PBEsol gives GaGeSb in P-3m1 an elastic stiffness constant C33 of 108.0 GPa, an elastic stiffness constant C44 of 29.06 GPa, a Poisson's ratio (Hill) of 0.261, a HV (empirical estimate) of 4.661 GPa, an aggregate compressional wave velocity VP of 4.181 km/s and a polycrystalline shear wave velocity of 2.378 km/s.
MACE-MPA-0 (machine-learned potential) predicts that ZrTaGaC in P-3m1 has an elastic stiffness constant C44 of 102.3 GPa, a Poisson's ratio (Hill) of 0.249, an aggregate compressional wave velocity VP of 5.343 km/s, a polycrystalline shear wave velocity of 3.090 km/s and a θD from the mean sound velocity of 408.1 K.
MS0 gives Au2YMg2 in I4/mmm a mean atomic volume of 21.1 Å^3/atom.
When unstrained PdSi (Pnma) is measured, the volume is 14.65 Å³/atom (diffraction). PBEsol gives orthorhombic PdSi (-3.6% biaxial strain in the (100) plane) a mean atomic volume of 14.1 Å^3/atom.
HSE06 predicts that Cu2SiS2Se in Imm2 (on the lattice of Cu2GeS2Se) has a theoretical smallest direct gap of 1.231 eV.
HSE06+BSE predicts that AlGaO3 in R3m (at 1 GPa) has a n_BSE(589 nm) of 1.922.
AFQMC predicts that LiH2N in P-421m has an E_coh of 3.340 eV/atom.
rVV10 gives TiSTe in R-3m an E_f of -1.06 eV/atom.
HSE06 predicts that Al3WTi2 in P2/m has a theoretical energy gap of 0.00 eV.
LDA predicts that NiCo3 in Pm-3m (at 4.5 GPa) has a net spin moment of 1.31 Bohr magnetons per atom.
vdW-DF-cx predicts that As4Se3 in R-3m has a mean atomic volume of 23.2 Å^3/atom.
PBEsol gives NaLiIn2Te4 in I-4 (+1.5% shear strain between [001] and [100]) (remark: without LO-TO splitting) a top zone-centre optical mode of 276 1/cm.
HSE06 predicts that Ga3P2As in P3m1 (on the lattice of Al3P2As) has a theoretical energy gap of 2.08 eV.
MS0 gives GeSi9C2 in Pmm2 a theoretical smallest direct gap of 0.260 eV.
PET-OMAD-S (machine-learned potential) predicts that Ga3B2Bi5 in I-4m2 has a G_VRH of 22.23 GPa, an E_VRH of 58.32 GPa, an elastic stiffness constant C11 of 84.57 GPa, an elastic stiffness constant C12 of 27.47 GPa, an elastic stiffness constant C13 of 41.75 GPa and an elastic stiffness constant C33 of 73.28 GPa.
PET-OMat-S (machine-learned potential) gives Al2Cu2NiRhZr2 in P-4m2 a minimum optical phonon frequency ω_min at the Γ point (imaginary modes negative) of 45.87 1/cm.